CoFe2Mn2 (Cm, no. 8), biaxially strained by +1.2% in the (001) plane by vdW-DF (remark: doubtful) -> net moment 0.35 μB/atom
MnO4V (Pmn2_1, no. 31), +2.25% shear, axes [100] and [001] by HSE06 hybrid DFT -> net moment 0.67 μB/atom
O2V (Pnma, no. 62) by GGA-PBEsol -> net moment 0.33 μB/atom
Ba2FeO6Re (I4/mmm, no. 139) by PBE+U -> net moment 0.30 μB/atom; vs lab value: saturation moment per atom = 0.3 μB (high-field magnetization)
La2O6ScTi (P4/mmm, no. 123), under an applied pressure of 2 GPa by GGA-PBE (remark: doubtful) -> net moment 0.04 μB/atom
fcc Co, biaxially strained by -2.4% in the (001) plane by GGA-PBE -> net moment 1.66 μB/atom; vs lab value: unstrained Co (fcc, Fm-3m): saturation moment per atom = 1.7 μB (bulk phase value)
B2FeMn (P2_1/m, no. 11) by LAK -> net moment 1.09 μB/atom; vs lab value: B2FeMn (alloy, Pnma): saturation moment per atom = 0.6816 μB (magnetometry)
AlCo2Mo (Fm-3m, no. 225) by GGA-PBEsol -> net moment 0.56 μB/atom